Calculated properties

Q: What does DFT (PBEsol) give for Ta in Im-3m, no. 229?
A: The average volume per atom is 18 Å^3/atom.
In experiments on it, the volume is 18.01 Å³/atom (diffraction).

Q: What does AM05 give for TaSbO<sub>5</sub> in P2/m, no. 10 ((001) in-plane biaxial strain of +1.6%)?
A: The average volume per atom is 14 Å^3/atom.